First-principles data

With GGA-PBEsol, we obtain for NbOsSb (F-43m) a cell volume per atom of 19.5 A^3/atom.
Calculations on RhAsS (P2$_{1}$3) with r²SCAN yield a cell volume per atom of 16.3 A^3/atom.
In experiments on AlSb (F-43m), the volume is 28.86 Å³/atom (diffraction). Calculations on AlSb (P6$_{3}$/mmc) with PBEsol+D3 yield a cell volume per atom of 22.6 A^3/atom.
With GGA-PBEsol, we obtain for Nb$_{2}$NiRh$_{3}$Al$_{6}$ (I4mm) a cell volume per atom of 14.0 A^3/atom.
Calculations on Ti$_{3}$Mn (Immm) with MACE-MPA-0 (machine-learned potential) yield a cell volume per atom of 15.0 A^3/atom.
With HSEsol, we obtain for Ge$_{2}$SnS$_{2}$Te (Cm) a cell volume per atom of 23.4 A^3/atom.
With r2SCAN50, we obtain for BaSrPb$_{2}$O$_{6}$ (I-42m) a cell volume per atom of 14.4 A^3/atom.
With GFN1-xTB (tight binding), we obtain for Nb6Cr (C2/m) (-0.5% uniaxial strain along [100]) a cell volume per atom of 17.4 A^3/atom.
With GGA-PBEsol, we obtain for Ru2B (Pnnm) a cell volume per atom of 11.5 A^3/atom.
With r²SCAN, we obtain for Ga$_{2}$AlP$_{3}$ (Pmm2) a cell volume per atom of 20.4 A^3/atom.
With SevenNet-l3i5 (machine-learned potential), we obtain for MnCuGa (P6$_{3}$/mmc) (ε$_{biax}$ = +0.8% in the (11-20) plane) a cell volume per atom of 13.9 A^3/atom.
With GGA-PBEsol, we obtain for NbAl (Fd-3m) a cell volume per atom of 16.4 A^3/atom.
With PET-OMat-S (machine-learned potential), we obtain for Ti$_{4}$C$_{3}$ (R3m) a cell volume per atom of 11.7 A^3/atom.
With MACE-MPA-0 (machine-learned potential), we obtain for Sc$_{4}$TiO$_{8}$ (C2/m) (ε$_{biax}$ = +0.75% in the (010) plane) a cell volume per atom of 12.8 A^3/atom.
With DFT-LDA, we obtain for Sn$_{2}$SeTe (Pmmn) a cell volume per atom of 28.1 A^3/atom.
With r²SCAN, we obtain for BaLa$_{2}$Pt (R3m) a cell volume per atom of 41.5 A^3/atom.
With r²SCAN, we obtain for TaVW$_{2}$ (P2/m) a cell volume per atom of 15.7 A^3/atom.
With WC, we obtain for PtPd$_{2}$Mg (P4/mmm) a cell volume per atom of 15.0 A^3/atom.
In the lab, SiS2 (I-42d) shows a volume of 21.34 Å³/atom (diffraction). With DFT-LDA, we obtain for HP3-SiS$_{2}$ a cell volume per atom of 20.6 A^3/atom.
With HSE06+D3(BJ), we obtain for TiPt2Se4Te2 (P-3m1) a cell volume per atom of 21.3 A^3/atom.
Measurements on BaSi2 (Pnma) find a volume of 29.03 Å³/atom (diffraction). Calculations on orthorhombic BaSi$_{2}$ (Pnma) with GGA-PBEsol yield a cell volume per atom of 27.7 A^3/atom.
Calculations on Zr$_{3}$ScAg$_{4}$ (I4mm) with r²SCAN yield a cell volume per atom of 20.0 A^3/atom.
Calculations on Zr$_{2}$PdAs$_{3}$ (P-4m2) with GGA-PBEsol yield a cell volume per atom of 18.3 A^3/atom.
Calculations on Al6IrAgNi2Pt2 (I4mm, #107) with HSE yield a cell volume per atom of 13.6 A^3/atom.
With MACE-MPA-0 (machine-learned potential), we obtain for CaPtSi (P4/nmm) a cell volume per atom of 20.7 A^3/atom.
Calculations on AgTlGeH6 (P312) with AM05 yield a cell volume per atom of 12.5 A^3/atom.
Calculations on TiRu$_{3}$ (Pm-3m) with PET-OMat-S (machine-learned potential) yield a cell volume per atom of 14.3 A^3/atom.
With WC, we obtain for Y$_{2}$CuAu (Fm-3m) a cell volume per atom of 21.4 A^3/atom.
Calculations on InBiS (C2/m) with r2SCAN+D3(BJ) yield a cell volume per atom of 30.1 A^3/atom.
Calculations on CsRb$_{2}$KH$_{4}$ (P4/mmm) (ε$_{biax}$ = -3% in the (001) plane) with GGA-PBEsol yield a cell volume per atom of 25.3 A^3/atom.
Calculations on MoRu$_{4}$Al$_{3}$ (P4/mmm) with DFT-LDA yield a cell volume per atom of 13.3 A^3/atom.
Calculations on Co$_{2}$FePb (Fm-3m) with HSE yield a cell volume per atom of 14.4 A^3/atom.